At the PET-OMat-S (machine-learned potential) level, In₂BSb₃ (P-3m1) shows an average volume per atom of 25.1 Å³ per atom.
At the DFT-PBEsol level, Ca2HgSb (Fm-3m) (+3% biaxial strain in the (111) plane, other dimensions held) shows a mean distance to the closest neighbouring atom of 3.268 Å, a shortest bond length from Ca to its first coordination sphere of 3.266 Å and a d_max from Ca to its first coordination shell of 3.360 Å.
At the rev-vdW-DF2 level, CdCuH₂F₂ (Cmmm) shows an average volume per atom of 11.1 Å³ per atom.
According to DFT-PBE, Mn3O4 (Fd-3m) (at 8 GPa) has a maximum atom-resolved spin moment of 4.034 μ_B. In experiments on Mn3O4 (I41/amd), the ordered moment is 4.65 μB (for Mn, the largest, on the Mn²⁺ site, at 4.2 K, by neutron diffraction).
According to GW (G0W0 from LDA), WMoS₃Se (P3m1) (remark: doubtful) has a theoretical E_gap of 1.10 eV.
At the DFT (r2SCAN) level, Ga₄P₂AsSb (R3m) (in the In₄P₂AsSb lattice) (remark: without LO-TO splitting) shows a top zone-centre optical mode of 280 1/cm.
At the DFT-PBEsol level, Mg4Ge2SnSiN8 (P1) (remark: doubtful: it includes the strain energy of another functional's geometry) shows a formation enthalpy of -0.74 eV per atom.
According to DFT-PBEsol, BaCaGa₄ (Pmmm) (remark: doubtful: it includes the strain energy of another functional's geometry) has a formation enthalpy of -0.46 eV per atom.
According to DFT-PBE, AgCuO2 (C2/m) (-3% biaxial strain in the (001) plane) (remark: doubtful) has an average DOS within approximately ±0.2 eV of the Fermi level of 0.284 states/eV per atom and an average in-plane stress (σxx + σyy)/2 (tensile > 0) of -3.760 GPa.
At the PET-OMat-S (machine-learned potential) level, Ru2Nb3N5 (R-3m) (at 12 GPa) shows an average volume per atom of 10.1 Å³ per atom.
At the DFT-PBE level, Ga₄SbAs₃ (P-43m) (remark: doubtful) shows a shear modulus (VRH average) of 28.47 GPa, a Hill Young's modulus EH of 72.83 GPa, a C11 of 83.07 GPa, a C12 of 40.81 GPa, a C44 of 34.76 GPa and a Hill-averaged Poisson ratio of 0.279.
At the DFT-PBEsol level, LiMgBO₃ (C2/c) (remark: doubtful) shows a harmonic mean of the directional hole effective masses of 2.085 mₑ.
According to DFT-PBE, MgZnF₄ (I4₁/amd) has an effective mass of electrons of 0.47 mₑ.
According to DFT-PBEsol, In3PAs2 (Imm2) has a calculated density of 5.331 g/cm^3, a mean distance to the closest neighbouring atom of 2.579 Å, a unit-cell edge length a of 4.256 Å, a lattice constant b of 12.77 Å, a lattice constant c of 6.018 Å and an In-site bond length averaged over the 4 nearest neighbours of 2.607 Å.
According to PBE+SOC, MgCdTe₂ (P3m1) has a harmonic mean of the directional hole effective masses of 0.257 mₑ.
According to DFT-PBE, Mg₃Zn₅O₈ (Pm) has an average volume per atom of 12.3 Å³ per atom.
According to DFT-PBE, CaCu2O2 (I41/amd) (at 5 GPa) has a relative volume change of -6.186 %.
According to DFT-PBE, epsilon-Co₃N has a net spin moment of 0.73 μB/atom.
At the LAK level, GeSi3C4 (P3m1) shows an average volume per atom of 10.9 Å³ per atom.
According to DFT-PBE, Lu₄RuCo₆Ge₆ (Im-3m) has a formation enthalpy of -0.62 eV per atom.
At the vdW-DF-cx level, WVS₂Se₂ (P3m1) (under biaxial strain of -2% in the (0001) plane) shows a net spin moment of 0.13 μB/atom.
At the DFT-PBE level, ZrGa₂ (Fddd) (in the ZrSn₂ lattice) shows a mean distance to the closest neighbouring atom of 2.958 Å and a Ga-site bond length averaged over the 10 nearest neighbours of 3.173 Å.
At the DFT-PBEsol level, Co₃Pt₂Ni₃ (Pm) shows a shortest bond length from Co to its first coordination sphere of 2.413 Å and a d_max from Co to its first coordination shell of 2.651 Å.
According to MACE-MPA-0 (machine-learned potential), B1 InN has an average volume per atom of 12.9 Å³ per atom. Experimentally, InN (P63mc) has a volume of 15.39 Å³/atom (diffraction).